Computed values

Li2RhScO4 (P-3m1, trigonal), under an applied pressure of 7.5 GPa
functional: DFT-PBEsol
volume: 11.4 A^3/atom

Zr3TiO8 (P-43m, cubic)
functional: DFT-PBEsol
remark: without LO-TO splitting
maximum zone-center phonon frequency (no LO-TO splitting): 725 cm⁻¹

MgCdZnO3 (Cm), +3% uniaxial strain along [001]
functional: DFT (LDA)
volume: 12.9 A^3/atom

SiGe (Pmma), +3.6% uniaxial strain along [001]
functional: DFT-PBE
volume: 22.3 A^3/atom

Hf2ZrS4Se2, sheet, +3.2% uniaxial strain along a shortest lattice vector
functional: DFT-PBE
valence band maximum below the vacuum level: 6.13 eV

GeSi11 (Cm, monoclinic), at the lattice parameters of SnSi11
functional: GFN1-xTB (tight binding)
direction-averaged hole mass m_h (harmonic mean): 0.286 m0

CdZn3S3Se (R3m), +1% biaxial strain in the (0001) plane
functional: SevenNet-0 (machine-learned potential)
strain energy E_s: 1.609 meV per atom
average in-plane normal stress (+ tensile, − compressive): 1.131 GPa

Ga3AlO6 (R3, rhombohedral), -1.2% uniaxial strain parallel to [1-100]
functional: MACE-MPA-0+D3(BJ) (machine-learned potential)
volume: 9.4 A^3/atom

HfNi2Si2 (I4/mmm, tetragonal), +2.4% biaxial strain parallel to (001), zero out-of-plane strain
functional: DFT-PBE
remark: doubtful
strain energy E_s: 16.58 meV per atom

rhombohedral LaFeO3 (R-3c, rhombohedral)
functional: PET-OMat-S (machine-learned potential)
volume: 12.5 A^3/atom
measured: LaFeO3 (Pnma): volume = 12.10 Å³/atom (50 K, diffraction)

IrPtGeSi (Pm, monoclinic)
functional: PET-OMAD-S (machine-learned potential)
lowest zone-centre optic mode frequency (negative when imaginary): 63.73 cm⁻¹

B3NP2 (Imm2, orthorhombic)
functional: DFT-PBEsol
volume: 9.5 A^3/atom

alpha-Si3N4 (P31c, trigonal), +2.4% uniaxial strain parallel to [0001]
functional: DFT (LDA)
direction-averaged hole mass m_h (harmonic mean): 1.512 m0

CuAu-ordered AlGaN2 (P-4m2), +1% biaxial strain in the (001) plane
functional: HSE06@PBE
calculated direct gap E_g,dir: 4.124 eV

VNb3S4Se4 (P-3m1, trigonal), biaxially strained by -1% in the (0001) plane
functional: PBE+D3(BJ)
strain component in the direction normal to (0001): 0.549 %

HfZrGe2O8 (I-4), +1% biaxial strain in the (001) plane
functional: DFT-PBE
CBM effective mass: 0.82 m0